When Al3GaIn3P7 (R3m) (under biaxial strain of +2% in the (0001) plane, other dimensions fixed) is calculated with AM05, the calculated band gap Eg is 1.02 eV.

When CoPt5 (C2/m) is calculated with PBEsol+DMFT, the calculated band gap Eg is 0.00 eV.

We ran HSE12s on VTiCSi (P-3m1) (-2.4% uniaxial deformation along [0001], cell otherwise fixed) and found that its calculated band gap Eg is 0.00 eV.

When HfPd2Se6 (C2/m) (+2% biaxial strain in the (010) plane) is calculated with HISS, the calculated band gap Eg is 0.67 eV.

Experimentally, SnSe (Pnma) has a band gap of 0.9 eV (approximate). We ran TASK on orthorhombic tin monoselenide (Pnma) and found that its calculated band gap Eg is 1.47 eV.

When Mn3V6TiZr2 (Immm) (-1% axial strain in the [001] direction) is calculated with HSEsol, the calculated band gap Eg is 0.00 eV.

When Ca3AsClBr2 (P4/mmm) is calculated with HSE, the calculated band gap Eg is 2.59 eV.

Measurements on SnCu3 (Cmcm) at ambient pressure find a band gap of 0 eV (metallic, no gap). When γ-SnCu3 (Fm-3m) (at 12 gigapascals) is calculated with r²SCAN, the calculated band gap Eg is 0.00 eV.

When B4NP2Sb (P3m1) is calculated with r2SCAN+rVV10, the calculated band gap Eg is 0.00 eV.

We ran HSE on Mg4Ba4AsP3O2 (Amm2) (-4.5% (010) biaxial strain) and found that its calculated band gap Eg is 0.62 eV.

Experiment gives HfS0.4Se1.6 (alloy, CdI2-type layered hexagonal, P-3m1) a band gap of 1.35 eV (300 K, optical absorption). When ordered HfS0.4Se1.6 (C2/m) is calculated with AK13, the calculated band gap Eg is 1.22 eV.

We ran HSE on ZnMg5 (Amm2) (+3% (100) biaxial strain) and found that its calculated band gap Eg is 0.00 eV.

We ran GGA-PBEsol on Ag2PtY3 (P4/mmm) and found that its calculated band gap Eg is 0.00 eV.

In experiments on SnCl2 (Pnma), the band gap is 3.9 eV. We ran evGW@r2SCAN on PbCl2-type stannous chloride and found that its calculated band gap Eg is 4.33 eV.

We ran HSE03 on Al2Ru2Nd2C (C2/m) and found that its calculated band gap Eg is 0.00 eV.

When GeH2Br2 (C2/c) is calculated with TASK, the calculated band gap Eg is 5.48 eV.

When carbon dioxide phase I (+1.5% axial strain in the [110] direction) is calculated with HSE06+D3, the calculated band gap Eg is 8.54 eV.

We ran DFT-LDA on AlNbTiC (P-3m1) and found that its calculated band gap Eg is 0.00 eV.

We ran HSE on CdBa5 (C2/m) and found that its calculated band gap Eg is 0.00 eV.

We ran HSE on InHgSbSe (R3m) and found that its calculated band gap Eg is 0.00 eV.

When AgCuZnSiS4 (I-4) is calculated with WC, the calculated band gap Eg is 1.01 eV.

When CdPb3S2Se2 (R3m) (under biaxial strain of -2.25% in the (11-20) plane, other dimensions fixed) is calculated with HSE, the calculated band gap Eg is 0.89 eV.

We ran GGA-PBEsol on Ag4InGa5 (Cm) (on the lattice of Pd4InGa5) and found that its calculated band gap Eg is 0.00 eV.

When Pb5Hg2Se2Te5 (R3m) is calculated with BEEF-vdW (remark: doubtful: the gap is so narrow that the bands may be crossed or inverted), the calculated band gap Eg is 0.08 eV.